compound & symmetry & system & theory & remark & result & lab value \\
\hline
ZnGeO2 & C2/m & P = 4.5 GPa & rev-vdW-DF2 & - & lattice constant a 4.368 Å; lattice constant b 4.236 Å; lattice constant c 9.871 Å; density 6.188 g/cm³; mean distance to the nearest neighbour 2.035 Å; shortest distance from Zn to its first shell of neighbours 2.096 Å & - \\
Rb2KNiO3 & P2_1/c & - & DFT-r2SCAN & - & calculated gap between filled and empty bands at the mesh's k-points, which can be wider than the band gap (0 if under 0.1 eV) 1.45 eV & - \\
AuScO2 & P6_3/mmc & +3% biaxial strain parallel to (0001) & DFT-PBEsol & - & volume 14.1 Å³/atom & - \\
V2MnCoAs2 & R3m & - & PBE+U & - & volume 14.2 Å³/atom & - \\
TiF3 & - & sheet, -2% biaxial strain in its plane & WC & - & density of states within about 0.2 eV of the Fermi level 1.024 states/eV per atom; spin polarisation near the Fermi level 100 %; largest spin moment on one atom 0.708 μB & - \\
Al3PAs2 & P3m1 & - & GFN1-xTB (tight binding) & - & bulk modulus 69 GPa & - \\
NbWS2Se2 & Pm & uniaxially strained by +1.5% along [010] & PBE+D3(BJ) & - & lattice constant a 5.653 Å; lattice constant b 3.329 Å; lattice constant c 12.38 Å; density 7.110 g/cm³; mean distance to the nearest neighbour 2.473 Å; shortest distance from S to its first shell of neighbours 2.417 Å & - \\
ZrSi2O6 & C222 & P = 2 GPa & HSE06@PBE & - & calculated band gap 6.82 eV & - \\
sodium tellurite & Pma2 & uniaxially strained by +1.5% along [100] & DFT-PBE & - & hole mass (harmonic mean over directions) 1.742 m_e & - \\
Pb2TiSnO6 & Pmm2 & +1.5% biaxial strain in the (100) plane, other dimensions held & DFT-PBE & - & mean distance to the nearest neighbour 2.072 Å; shortest distance from Sn to its first shell of neighbours 2.033 Å; longest distance from Sn to its first shell of neighbours 2.309 Å & - \\
HfTiSi3Ge & Cm & - & DFT-r2SCAN & - & density of states within about 0.4 eV of the Fermi level 0.276 states/eV per atom & - \\
β-silicon nitride & - & - & vdW-DF-cx & - & hole mass (harmonic mean over directions) 0.991 m_e & - \\
cubic BaTiO3 & Pm-3m & +1% biaxial strain in the (001) plane & WC & - & calculated band gap 1.67 eV & unstrained BaTiO3 (Pm-3m): band gap 3.41 eV (thermal gap from high-temperature equilibrium conductivity (above 600 C), conductivity minimum vs PO2) \\
TiCo2Al & P4/mmm & +1% biaxial strain parallel to (110) & EAM (force field) & - & energy relative to the unstrained cell -0.694 meV/atom; mean in-plane stress, positive in tension -0.681 GPa & - \\
Ca2H2ClBr & P4mm & -2% biaxial strain parallel to (001) & PBE+D3(BJ) & - & energy relative to the unstrained cell 3.084 meV/atom; mean in-plane stress, positive in tension -1.406 GPa & - \\
PtCo3Ge2Si2 & Pm & P = 3 GPa & DFT (LDA) & - & volume 12.5 Å³/atom & - \\
ordered CoW0.5Mo0.5O4 & P2 & uniaxially strained by -1.2% along [100] & PET-OMat-S (machine-learned potential) & - & energy relative to the unstrained cell 0.701 meV/atom; uniaxial stress, positive in tension -1.645 GPa & - \\
A-type gadolinium oxide & - & - & DFT-r2SCAN & - & volume 14.2 Å³/atom & Gd2O3 (Ia-3): volume 15.70 Å³/atom (diffraction) \\
HfAu & Pm-3m & with the lattice vectors of HfCu & DFT-PBE & - & density of states within about 0.2 eV of the Fermi level 1.042 states/eV per atom; mean Fermi velocity 4.653 10⁵ m/s; elastic constant C11 261.0 GPa; elastic constant C12 273.3 GPa; elastic constant C44 69.84 GPa & - \\
Ba2ScTaO6 & P4/mmm & -1.2% biaxial strain in the (001) plane & DFT-PBEsol & doubtful & mean electron mass 0.44 m_e & - \\
Ca2ZnCl6 & C2/m & - & PBE+D3(BJ) & - & volume 25.2 Å³/atom & - \\
Sr2CaTi2O7 & I4mm & +1.5% strain along [001], no Poisson relaxation & MACE-MPA-0 (machine-learned potential) & - & energy relative to the unstrained cell 2.183 meV/atom; uniaxial stress, positive in tension 3.517 GPa & - \\
ScAlCO & P6_3mc & - & DFT-PBEsol & - & energy of formation -1.78 eV/atom & - \\
GST124 & - & free-standing 2D crystal, strained +0.75% along both in-plane axes & DFT-PBEsol & - & mean distance to the nearest neighbour 2.958 Å; height between the outermost atoms 10.87 Å; shortest distance from Ge to its first shell of neighbours 2.809 Å; longest distance from Ge to its first shell of neighbours 2.809 Å & - \\
brookite titanium dioxide & Pbca & +3% biaxial strain parallel to (100) & SevenNet-0 (machine-learned potential) & - & energy relative to the unstrained cell 14.41 meV/atom; mean in-plane stress, positive in tension 6.772 GPa & - \\
ordered TiGe0.5Si0.5O4 & C2/m & - & LAK & - & volume 9.7 Å³/atom & - \\
ordered CdS0.2Se0.4Te0.4 & R3m & -1.5% biaxial strain parallel to (0001) & Stillinger-Weber (force field) & - & volume 28.9 Å³/atom & - \\
La3TiAl2O9 & Cmmm & - & SevenNet-0 (machine-learned potential) & without LO-TO splitting & top optical phonon 694 cm-1 & - \\
cubic barium stannate & Pm-3m & - & DFT-r2SCAN & - & calculated band gap 1.65 eV & band gap 3.1 eV (perovskite) \\
ordered Hf0.375Zr0.625Si & Pm & with the lattice vectors of Hf3Ti5Si8 & DFT-PBE & - & mean distance to the nearest neighbour 2.521 Å; mean distance from the Zr site to its 7 nearest neighbours 2.690 Å & - \\
TaW7 & C2/m & -0.75% biaxial strain in the (001) plane & GFN1-xTB (tight binding) & - & energy relative to the unstrained cell 3.751 meV/atom; mean in-plane stress, positive in tension -5.223 GPa & - \\
Co3Pd3Sb2 & P4mm & - & DFT-PBEsol & - & energy of formation -0.11 eV/atom & - \\